{"compound": "ZrMn7O12", "space_group": "Immm", "method": "r2SCAN", "formation enthalpy [eV per atom]": -2.18}
{"compound": "MgCd2WO6", "space_group": "C2", "method": "r2SCANh", "formation enthalpy [eV per atom]": -1.97}
{"compound": "Pt3Cr4Ge", "space_group": "P4/mmm", "method": "PBE", "formation enthalpy [eV per atom]": -0.28}
{"compound": "Mg2Ni3Si", "space_group": "R-3m", "method": "PBE", "formation enthalpy [eV per atom]": -0.47}
{"compound": "B2 OsSi", "expt.": "OsSi (P213): formation enthalpy = -65.2 kJ/mol (298 K)", "method": "r2SCAN", "formation enthalpy [eV per atom]": -0.35}
{"compound": "TiRb2SiO5", "space_group": "C2/m", "method": "r2SCAN", "formation enthalpy [eV per atom]": -2.78}
{"compound": "CrNaCsO4", "space_group": "P63", "method": "r2SCAN+rVV10", "formation enthalpy [eV per atom]": -2.12}
{"compound": "GaNi", "space_group": "P213", "expt.": "GaNi (Pm-3m): formation enthalpy = -89.7 kJ/mol (give or take 0.02, by high-temperature direct synthesis calorimetry)", "method": "r2SCAN+rVV10", "formation enthalpy [eV per atom]": -0.41}
{"compound": "In2ZrBr6", "space_group": "P4/mnc", "method": "PBE", "formation enthalpy [eV per atom]": -1.12}
{"compound": "beta-ZrNCl", "method": "PBE", "formation enthalpy [eV per atom]": -1.84}
{"compound": "ilmenite-type TiCdO3", "expt.": "formation enthalpy = -1186.6 kJ/mol (hexagonal, 298 K)", "method": "PBE", "formation enthalpy [eV per atom]": -2.27}
{"compound": "CoNiLa2O6", "space_group": "P21/c", "method": "r2SCAN+U", "formation enthalpy [eV per atom]": -2.53}
{"compound": "Al2Fe5Ti", "space_group": "I41/amd", "method": "r2SCAN", "formation enthalpy [eV per atom]": -0.20}
{"compound": "Be2YC2", "space_group": "P-3m1", "method": "r2SCAN", "formation enthalpy [eV per atom]": -0.16}
{"compound": "MnLi2F4", "space_group": "P1", "method": "r2SCAN", "formation enthalpy [eV per atom]": -3.00}
{"compound": "Au2CaSrSi2", "space_group": "P-6m2", "method": "r2SCAN", "formation enthalpy [eV per atom]": -0.70}